Within PET-OMat-S (machine-learned potential), InAuPdPt [Pmm2] (ε_biax = -0.5% in the (001) plane) is found to have a cell volume per atom of 17 Å^3/atom.
In experiments on In0.5Ga0.5N (alloy, wurtzite, P63mc), the band gap is 1.75 eV (film, 295 K, optical absorption). Within GW (G₀W₀@PBE), ordered In₀.₅Ga₀.₅N [P3m1] (at p = 8 GPa) is found to have a calculated smallest direct gap of 1.055 eV.
Within r2SCAN meta-GGA, LiOsO3 [R-3c] (+3% biaxial strain in the (10-10) plane) is found to have a density of states N(E) averaged over approximately E_F ± 0.2 eV of 0.582 states/eV per atom.
A 2D form of In₆TeS₅ (uniaxially strained by +1.5% along a shortest lattice vector, transverse dimensions unchanged) was studied in HSE06@PBE, where its calculated smallest direct gap equals 2.650 eV.
SnTiSr₂O₆ [I4/m] (uniaxial strain ε = +2% along [001]) was studied in DFT (PBE), where its electron effective mass equals 0.56 m_0.
A 2D form of ordered GeS₀.₅Se₁.₅ was studied in rSCAN (remark: doubtful), where its conduction band minimum below the vacuum level equals 5.9 eV.
Within PET-OMat-S (machine-learned potential), Co6Mn [P-3m1] is found to have an elastic stiffness constant C44 of 88.60 GPa, an isotropic Poisson ratio (VRH) of 0.085, a longitudinal acoustic velocity (polycrystalline average) of 4.990 km/s, an aggregate shear-wave velocity V_S of 3.360 km/s and a θ_D from the mean sound velocity of 496.3 K.
Within r²SCAN+rVV10, Ga₂InScO₆ [R3] ([11̄00], [112̄0] shear strain component = +3%) is found to have a calculated VBM–CBM gap of 3.4 eV.
AlGaNSb [R3m] was studied in DFT (PBE), where its formation enthalpy equals -0.3 eV per atom.
ordered Sc₀.₈In₀.₂N [Immm] (+2.4% [001] uniaxial strain, lateral dimensions fixed) was studied in r2SCAN meta-GGA, where its reciprocal of the direction-averaged inverse hole effective mass equals 0.466 m_0, its strain-induced change in total energy equals 7.751 meV/atom and its uniaxial stress σ (positive in tension) equals 9.072 GPa.
NiTiSi₄ [R3̄m] (+1% [112̄0] uniaxial strain, lateral dimensions fixed) was studied in DFT-LDA, where its calculated VBM–CBM gap equals 0.0 eV.
Within DFT (PBE), Al₅PAs₂Sb₂ [Cm] (at the lattice parameters of Ga₅PAs₂Sb₂) is found to have a calculated smallest direct gap of 0.916 eV.
PbGeSi₄N₈ [Pm] was studied in GFN1-xTB (tight binding), where its electron effective mass equals 1.55 m_0.
Within DFT (PBEsol), 2H-CuScO₂ [P6₃/mmc] (at p = 3 GPa) is found to have an electron effective mass of 1.01 m_0.
B1 YN (uniaxial strain ε = +1.6% along [110]) was studied in PET-OMat-S+D3(BJ) (machine-learned potential), where its strain-induced change in total energy equals 3.239 meV/atom and its uniaxial stress σ (positive in tension) equals 4.526 GPa.
Within r²SCAN+D4, GaAlCu₂O₄ [Imm2] (+1% biaxial (001) strain at constant perpendicular cell length) is found to have an electron effective mass of 0.55 m_0.
Within DFT (PBE), Cd₆TeS₂Se₃ [Cm] is found to have a crystallographic density D_x of 5.489 g/cm3, a mean distance to the closest neighbouring atom of 2.646 Å, a lattice constant a of 20.38 Å, a b-axis length of 4.064 Å, a c of 8.245 Å and an angle β between the conventional lattice vectors a and c of 102.2 deg.
Within DFT (PBEsol), Ba3HfSn2O9 [P4/mmm] (+0.5% uniaxial strain along [110]) is found to have a mean transverse normal strain of -0.121 %.
MoHf₃N₄ [Cmmm] was studied in DFT (PBEsol) (remark: without LO-TO splitting), where its highest-frequency Γ mode without LO–TO splitting equals 566 cm^-1.
Within r2SCAN meta-GGA, ZrPbSn₂O₆ [Fm3̄m] is found to have an electron effective mass of 0.28 m_0.
pseudobrookite-type Ti₂MgO₅ (ε_biax = -2% in the (100) plane) was studied in r2SCAN meta-GGA (remark: doubtful), where its electron effective mass equals 1.89 m_0.
Within r²SCAN+D3(BJ), Al4TeSeS2 [P3m1] (at 6 GPa) is found to have a volume change of -12.07 %.
BiNiO3 [P4mm] was studied in DFT (PBE), where its density of states N(E) averaged over approximately E_F ± 0.2 eV equals 0.342 states/eV per atom.
Within HSE06@PBE, a 2D form of ordered As₂S₀.₅Se₂.₅ is found to have a calculated VBM–CBM gap of 1.3 eV.
LiScSTe [Pmm2] (-3% biaxial strain in the (001) plane, other dimensions held) was studied in PET-OMat-S (machine-learned potential) (remark: without LO-TO splitting), where its highest-frequency Γ mode without LO–TO splitting equals 432 cm^-1.
NiTlSb₂ [P4̄m2] (at the lattice parameters of TlAlSb₂) was studied in vdW-DF-cx, where its elastic stiffness constant C13 equals 10.44 GPa, its elastic stiffness constant C33 equals 14.49 GPa, its elastic stiffness constant C44 equals 4.05 GPa, its isotropic Poisson ratio (VRH) equals 0.326, its longitudinal acoustic velocity (polycrystalline average) equals 2.014 km/s and its aggregate shear-wave velocity V_S equals 1.024 km/s.
Within r2SCAN meta-GGA, ordered NiSi₀.₂₅Ge₀.₇₅ [Pm] (ε_biax = -0.8% in the (100) plane) is found to have a lattice constant a of 5.324 Å, a b-axis length of 3.369 Å, a c of 5.717 Å, a crystallographic density D_x of 7.785 g/cm3, a mean distance to the closest neighbouring atom of 2.307 Å and a min. Si–1NN distance of 2.257 Å.
Within SevenNet-l3i5 (machine-learned potential), ordered CdS₀.₂Te₀.₈ [R3m] is found to have a cell volume per atom of 34 Å^3/atom.
Within r²SCAN+rVV10, MoTaP₂Cl₂ [P6̄m2] (at p = 2 GPa) is found to have a density of states N(E) averaged over approximately E_F ± 0.2 eV of 0.624 states/eV per atom.
Within MACE-MPA-0 (machine-learned potential), TiSnMg₂O₆ [P4/mmm] is found to have a cell volume per atom of 12 Å^3/atom.
Au5Ga [R32] was studied in DFT (PBEsol), where its formation enthalpy equals -0.1 eV per atom.
Within DFT (PBEsol), CuRuBC [Amm2] is found to have a cell volume per atom of 9 Å^3/atom.